Calculated properties

Calculations on ZrP₂ in P6/mmm with DFT-LDA yield a volume of 15.7 Å³/atom. When ZrP2 (Pnma) is measured, the volume is 16.69 Å³/atom (diffraction).
Calculations on SrTaO₃ in P4/mbm with N12 yield a formation energy of -2.80 eV/atom.
With HSE06 hybrid DFT, we obtain for Mo₂NiGa in F4̄3m (with the lattice vectors of Fe₂NiGa) (remark: doubtful: the cells may be in different spin or electronic states, so their differences needn't come from the stated change) a density of states within about 0.2 eV of the Fermi level of 0.199 states/eV per atom.
Calculations on Sr2PbS4 in P21/m with HSE06 hybrid DFT (remark: without LO-TO splitting) yield a highest zone-center phonon frequency of 357 cm-1.